Computed values

Cd1 Pb2 S2 Se1 (P3m1)
functional: LAK
mean atomic volume: 26.7 Å³/atom

ordered InSe₀.₇₅S₀.₂₅ (P3m1), uniaxially strained by -0.5% along [11̄00]
functional: r²SCAN+D4
calculated Eg: 0.85 eV

VMo4 (Fmmm)
functional: PBE
mean atomic volume: 15.3 Å³/atom

cubic SrSnO₃
functional: rigid-ion Morse (force field)
mean atomic volume: 13.5 Å³/atom
experiment: SrSnO3 (Pnma): volume 13.13 Å³/atom (diffraction)

Cu2 O4 Sn1 Zn1 (P4mm), under 1.5 GPa
functional: rev-vdW-DF2
mean atomic volume: 13.2 Å³/atom

Ga1 N6 Sc4 Y1 (Cm), -0.5% isotropic strain within the (100) plane
functional: r2SCAN
lattice parameter along the a axis: 10.23 Å
lattice parameter b: 4.536 Å
unit-cell parameter c: 6.410 Å
ρ_calc: 4.991 g cm⁻³
mean nearest-neighbour distance: 2.187 Å
minimum first-shell distance around N: 2.146 Å

Mg1 Ti1 (R3̄m), same cell size and shape as MgHf
functional: LDA
remark: without LO-TO splitting
maximum zone-center phonon frequency (no LO-TO splitting): 215 cm^-1

F6 Nb1 Zr1 (I4/mmm), same cell size and shape as ZrVF₆
functional: PBE
remark: doubtful
density of states N(E) averaged over approximately EF ± 0.4 eV: 0.763 states/eV per atom

LiInOTe (Pmm2), -1.5% biaxial strain in the (001) plane
functional: r2SCAN
remark: doubtful: it relaxed to a cell whose proportions differ from the given one's by over 8%
density of states N(E) averaged over approximately EF ± 0.2 eV: 0.199 states/eV per atom
avg. Fermi velocity vF: 4.314 10⁵ m/s
elastic strain energy: 1.101 meV/atom
mean in-plane stress σ∥ (positive = tensile): -0.567 GPa

Co1 Fe2 Mn1 (Pmmm), uniaxially strained by -0.75% along [100]
functional: PBE
distance from manganese to the furthest atom in its first coordination sphere: 2.455 Å
avg. transverse strain εT: 0.277 %

Ge1 Sc4 Te7 (P3̄m1)
functional: rev-vdW-DF2
electron effective mass: 0.63 mₑ

Hf1 N2 Sc1 (P4/nmm)
functional: PBE
remark: without LO-TO splitting
maximum zone-center phonon frequency (no LO-TO splitting): 536 cm^-1